Calculated properties

CrBr2 in P42/mnm | TM (remark: doubtful: it includes the strain energy of another functional's geometry) | heat of formation: -0.81 eV atom⁻¹ [measured: CrBr2 (monoclinic, C2/m): formation enthalpy = -72.2 kcal/mol (298 K)]
CuPS in Pnma, C substituting for P, 1 in 8 | r²SCAN | a-axis length: 10.95 angstrom | unit-cell parameter b: 3.479 angstrom | c-axis lattice parameter: 5.218 angstrom | average of the 4 shortest interatomic distances from the doping site: 1.937 angstrom | relative change in mean atomic volume: -4.244 %
Nb₂YBa₃O₉ in No. 164, neutral vacant barium site (site 1 of 2), vs. pure elements, 30 atoms/cell | HSE (remark: doubtful: it includes the strain energy of another functional's geometry) | E_form: 2.47 eV
NdSbTe in No. 129 | GGA-PBEsol | electronic density of states near the Fermi level (within about 0.2 eV): 1.207 states/eV per atom | spin polarization near E_F: 85.11 % | maximum site-projected spin moment: 2.963 Bohr magnetons [measured: ordered moment = 1.7 μB (for Nd, 1.8 K, neutron powder diffraction)]
Al₂YbGe₂, thin (0001)-oriented layer, about 14 Å thick, with indium in place of the outermost aluminum | HSE | E_vac − E_F: 3.54 eV
CuPt₇ in No. 225, scandium atom occupying a copper lattice site, 1/4 substitution | r²SCAN (remark: doubtful) | electronic density of states near the Fermi level (within about 0.4 eV): 1.047 states/eV per atom
Rh₃Ir₇ in No. 12 | MACE-MPA-0 (machine-learned potential) | bulk elastic modulus: 398 GPa
Al₂Ga₆NP₇ in No. 6, neutral aluminum antisite on the phosphorus site (site 3 of 7), simulation box of 32 atoms | r²SCAN | mean outward NN displacement Δr around the defect: 0.131 angstrom | maximum host-atom displacement Δr_max: 0.164 angstrom
Al₁₂W in No. 204, silicon atom occupying a tungsten lattice site, 1/4 substitution | MS0 (remark: doubtful: it includes the strain energy of another functional's geometry) | ΔE_sub: 2.69 eV
GaCdCuS₃ in No. 8, (010) surface plane, 3.8 Å thick | PET-OMat-S (machine-learned potential) | surface energy per unit area: 0.27 J/m2
Sc₄SbTe₃ in No. 65, arsenic atom occupying an antimony lattice site, 1/4 substitution | HSE (remark: doubtful: it includes the strain energy of another functional's geometry) | ΔE_sub: -1.25 eV
GaCo₂Ir in No. 216, (110) surface plane, 4.1 Å thick | HSE (remark: doubtful: it includes the strain energy of another functional's geometry) | surface energy per unit area: 1.56 J/m2